r²SCAN gives NaAgCaSnS4 [I-4] (remark: without LO-TO splitting) a highest-frequency Γ mode without LO–TO splitting of 337 cm^-1. r2SCAN+D3(BJ) gives tetragonal ZrTa3Si4Te4 [I4mm, No. 107] (ε_biax = +1.2% in the (001) plane) (remark: without LO-TO splitting) a highest-frequency Γ mode without LO–TO splitting of 412 cm^-1. PET-OMat-S+D3(BJ) (machine-learned potential) gives SiGeCl4 [Pmn21] (remark: without LO-TO splitting) a highest-frequency Γ mode without LO–TO splitting of 590 cm^-1. GGA-PBEsol gives rhombohedral YPdGa2 [R-3m, No. 166] (remark: without LO-TO splitting) a highest-frequency Γ mode without LO–TO splitting of 220 cm^-1. GGA-PBEsol predicts that Cu2GeSSe2 [Cmc21] (+1.2% biaxial strain in the (010) plane) (remark: without LO-TO splitting) has a highest-frequency Γ mode without LO–TO splitting of 316 cm^-1. GGA-PBEsol predicts that 2H-BaNiO3 [P63/mmc] (+3% biaxial strain in the (0001) plane) (remark: without LO-TO splitting) has a highest-frequency Γ mode without LO–TO splitting of 634 cm^-1. r²SCAN predicts that trigonal MgSc2GeO6 [P-3m1, No. 164] (remark: without LO-TO splitting) has a highest-frequency Γ mode without LO–TO splitting of 808 cm^-1. r²SCAN gives cubic Sr2RuAlO6 [Fm-3m, No. 225] (ε_biax = +1% in the (001) plane) (remark: not the ground state; without LO-TO splitting) a highest-frequency Γ mode without LO–TO splitting of 808 cm^-1. r2SCAN+D3(BJ) predicts that orthorhombic silyl bromide (SiH3Br) [Cmc21, No. 36] (2 GPa) (remark: without LO-TO splitting) has a highest-frequency Γ mode without LO–TO splitting of 2334 cm^-1. r²SCAN gives Al3B2As5 [Imm2] (on the lattice of Ga3B2As5) (remark: without LO-TO splitting) a highest-frequency Γ mode without LO–TO splitting of 606 cm^-1. HSE predicts that trigonal TaV3Si2C2 [P3m1, No. 156] (remark: without LO-TO splitting) has a highest-frequency Γ mode without LO–TO splitting of 692 cm^-1. GGA-PBEsol predicts that orthorhombic KIn3Br4 [Cmmm, No. 65] (remark: without LO-TO splitting) has a highest-frequency Γ mode without LO–TO splitting of 120 cm^-1. rev-vdW-DF2 predicts that tetragonal SrHg2In2 [I4/mmm, No. 139] (remark: without LO-TO splitting) has a highest-frequency Γ mode without LO–TO splitting of 122 cm^-1. r²SCAN predicts that orthorhombic BeHg3S2Se2 [Fmm2, No. 42] (ε_biax = +2% in the (001) plane) (remark: without LO-TO splitting) has a highest-frequency Γ mode without LO–TO splitting of 520 cm^-1. PET-MAD-S 1.6 (machine-learned potential) gives FeB-type titanium monosilicide ((100) plane strained biaxially by +1.6%, remaining dimensions unchanged) (remark: without LO-TO splitting) a highest-frequency Γ mode without LO–TO splitting of 422 cm^-1. GGA-PBEsol gives TaNb2Mo [Immm] (remark: without LO-TO splitting) a highest-frequency Γ mode without LO–TO splitting of 243 cm^-1. GGA-PBEsol predicts that trigonal Mg6IrCu2 [P-3m1, No. 164] (remark: without LO-TO splitting) has a highest-frequency Γ mode without LO–TO splitting of 324 cm^-1. r²SCAN predicts that orthorhombic ordered Sn0.125Ge0.125Si0.75 [Pmm2, No. 25] (+3% [010]/[001] shear strain) (remark: without LO-TO splitting) has a highest-frequency Γ mode without LO–TO splitting of 489 cm^-1. HSE gives NbSi [Pnma] (remark: without LO-TO splitting) a highest-frequency Γ mode without LO–TO splitting of 446 cm^-1. HSE predicts that tetragonal PtRuNi2Si2 [P4mm, No. 99] (remark: without LO-TO splitting) has a highest-frequency Γ mode without LO–TO splitting of 437 cm^-1. GGA-PBEsol gives hexagonal muriate of potash (KCl) [P63/mmc, No. 194] (remark: without LO-TO splitting) a highest-frequency Γ mode without LO–TO splitting of 155 cm^-1. Measurements on KCl (Fm-3m) find a highest zone-centre phonon of 145.4 cm⁻¹. GGA-PBEsol gives trigonal InGaAl4P6 [P3m1, No. 156] (remark: without LO-TO splitting) a highest-frequency Γ mode without LO–TO splitting of 460 cm^-1. GGA-PBEsol gives RbCsMgBrCl3 [I4mm] (+3% biaxial strain in the (001) plane, other dimensions held) (remark: without LO-TO splitting) a highest-frequency Γ mode without LO–TO splitting of 284 cm^-1. r²SCAN predicts that trigonal Pb2SnSe2Te [P-3m1, No. 164] (ε_biax = +4.5% in the (10-10) plane) (remark: without LO-TO splitting) has a highest-frequency Γ mode without LO–TO splitting of 134 cm^-1.